Calculated properties

LiBGeO4 (I-4, #82), +2.4% (001) biaxial strain, out-of-plane dimension fixed | GGA-PBEsol (remark: without LO-TO splitting) | highest-frequency Γ mode without LO–TO splitting: 896 1/cm
TaNbN2 (P-6m2, #187) | GGA-PBEsol (remark: without LO-TO splitting) | highest-frequency Γ mode without LO–TO splitting: 666 1/cm
CdHgZn2S4 (P3m1), +2% biaxial strain in the (10-10) plane, other dimensions held | GGA-PBEsol (remark: without LO-TO splitting) | highest-frequency Γ mode without LO–TO splitting: 313 1/cm
BaPb3 (Pm-3m, #221) | GGA-PBEsol (remark: without LO-TO splitting) | highest-frequency Γ mode without LO–TO splitting: 114 1/cm
NiAg (R-3m, #166) | PET-OMat-S (machine-learned potential) (remark: without LO-TO splitting) | highest-frequency Γ mode without LO–TO splitting: 236 1/cm
SbBAs2 (P-3m1, #164) | rev-vdW-DF2 (remark: without LO-TO splitting) | highest-frequency Γ mode without LO–TO splitting: 775 1/cm
InSbSeTe2 (P2_1/m, #11) | PET-OMAD-S+D3(BJ) (machine-learned potential) (remark: without LO-TO splitting) | highest-frequency Γ mode without LO–TO splitting: 174 1/cm
In2CS (P3m1, #156), biaxial ε∥ = -1%, (0001) plane | MACE-MPA-0 (machine-learned potential) (remark: without LO-TO splitting) | highest-frequency Γ mode without LO–TO splitting: 451 1/cm
WCrS2Se2 (P3m1) | PET-MAD-S 1.6+D3(BJ) (machine-learned potential) (remark: without LO-TO splitting) | highest-frequency Γ mode without LO–TO splitting: 449 1/cm
CaGaGeH (P3m1, #156), +2% (0001) biaxial strain, out-of-plane dimension fixed | r²SCAN (remark: without LO-TO splitting) | highest-frequency Γ mode without LO–TO splitting: 1243 1/cm
TlLaAsCl (R3m) | PET-OMAD-S (machine-learned potential) (remark: without LO-TO splitting) | highest-frequency Γ mode without LO–TO splitting: 172 1/cm
InSb (Pa-3) | CHGNet 0.3.0 (machine-learned potential) (remark: without LO-TO splitting) | highest-frequency Γ mode without LO–TO splitting: 104 1/cm [experimental value: InSb (zinc blende, F-43m): highest zone-centre phonon 180 cm⁻¹ (Raman spectroscopy)]
Ge3C (P6_3mc, #186) | PET-OMat-S (machine-learned potential) (remark: without LO-TO splitting) | highest-frequency Γ mode without LO–TO splitting: 594 1/cm
Al6ScInN8 (R-3m, #166) | SevenNet-0+D3(BJ) (machine-learned potential) (remark: without LO-TO splitting) | highest-frequency Γ mode without LO–TO splitting: 778 1/cm
InGa2AlP4 (Amm2, #38) | GGA-PBEsol (remark: without LO-TO splitting) | highest-frequency Γ mode without LO–TO splitting: 413 1/cm
rhombohedral WS2, +2% (10-10) biaxial strain, out-of-plane dimension fixed | GFN1-xTB (tight binding) (remark: without LO-TO splitting) | highest-frequency Γ mode without LO–TO splitting: 438 1/cm [experimental value: unstrained WS2 (P63/mmc): highest zone-centre phonon 438.3 cm⁻¹ (powder, 300 K, infrared reflectance)]
half-Heusler TaFeSb (F-43m, #216) | MACE-MPA-0+D3(BJ) (machine-learned potential) (remark: without LO-TO splitting) | highest-frequency Γ mode without LO–TO splitting: 207 1/cm
Hg2Cd2S3Se (P3m1, #156) | DFT-LDA (remark: without LO-TO splitting) | highest-frequency Γ mode without LO–TO splitting: 290 1/cm
ZrHfMoSi6 (P2, #3) | MACE-MPA-0 (machine-learned potential) (remark: without LO-TO splitting) | highest-frequency Γ mode without LO–TO splitting: 352 1/cm
Hf2ZrNbN4 (Cmmm, #65) | PET-OMAD-S (machine-learned potential) (remark: without LO-TO splitting) | highest-frequency Γ mode without LO–TO splitting: 560 1/cm
SbAlP2 (R3m, #160) | GGA-PBE (remark: without LO-TO splitting) | highest-frequency Γ mode without LO–TO splitting: 471 1/cm
VN (P6_3/mmc, #194), biaxial ε∥ = -3%, (0001) plane | GGA-PBEsol (remark: without LO-TO splitting) | highest-frequency Γ mode without LO–TO splitting: 668 1/cm
PtCoSe2 (R-3m, #166) | GGA-PBE (remark: without LO-TO splitting) | highest-frequency Γ mode without LO–TO splitting: 281 1/cm
Ti2SiGe (P-6m2, #187), -2.4% (0001) biaxial strain, out-of-plane dimension fixed | optB88-vdW (remark: without LO-TO splitting) | highest-frequency Γ mode without LO–TO splitting: 409 1/cm
fluorite-type PtSn2, -2.4% (001) biaxial strain, out-of-plane dimension fixed | GGA-PBEsol (remark: without LO-TO splitting) | highest-frequency Γ mode without LO–TO splitting: 162 1/cm
B2 LaMg (Pm-3m, #221), +1% (110) biaxial strain, out-of-plane dimension fixed | PET-OMAD-S (machine-learned potential) (remark: without LO-TO splitting) | highest-frequency Γ mode without LO–TO splitting: 190 1/cm
LuTiAl2O6 (P4/mmm, #123) | MACE-MPA-0 (machine-learned potential) (remark: without LO-TO splitting) | highest-frequency Γ mode without LO–TO splitting: 842 1/cm
YNb (P-6m2, #187) | GGA-PBE (remark: without LO-TO splitting) | highest-frequency Γ mode without LO–TO splitting: 143 1/cm
zinc-blende BeSe (F-43m) | GGA-PBEsol (remark: without LO-TO splitting) | highest-frequency Γ mode without LO–TO splitting: 509 1/cm [experimental value: BeSe (F-43m): highest zone-centre phonon 501 cm⁻¹ (film, Raman scattering)]
B2 RuAl (Pm-3m), +2.4% biaxial strain in the (001) plane | MACE-MPA-0 (machine-learned potential) (remark: without LO-TO splitting) | highest-frequency Γ mode without LO–TO splitting: 265 1/cm
2H-SiC, biaxial ε∥ = +0.75%, (0001) plane | Vashishta (force field) (remark: without LO-TO splitting) | highest-frequency Γ mode without LO–TO splitting: 1001 1/cm [experimental value: unstrained SiC (3-layer polytype, F-43m): highest zone-centre phonon 795 cm⁻¹ (Raman)]
GaAl3N4 (P-4m2, #115), -3.6% (110) biaxial strain, out-of-plane dimension fixed | r²SCAN (remark: without LO-TO splitting) | highest-frequency Γ mode without LO–TO splitting: 899 1/cm